First-principles data

At the DFT-PBEsol level, Rb2Mg2PSb (space group P4mm) shows a cell volume per atom of 29.7 Å³/atom. According to rigid-ion Morse (force field), Ni₂SiO₄ (nickel orthosilicate) (space group Fd-3m) (+0.8% biaxial strain in the (110) plane) has a cell volume per atom of 9.6 Å³/atom. As measured, unstrained Ni2SiO4 (Fd-3m) has a volume of 9.30 Å³/atom (296 K, diffraction). At the PET-MAD-S 1.6+D3(BJ) (machine-learned potential) level, BeO (beryllium oxide) (space group I4/m) shows a cell volume per atom of 7.9 Å³/atom. Experiment gives BeO (P63mc) a volume of 6.90 Å³/atom (diffraction). At the DFT-PBEsol level, InAlP₂ (space group P-4m2) shows a cell volume per atom of 22.8 Å³/atom.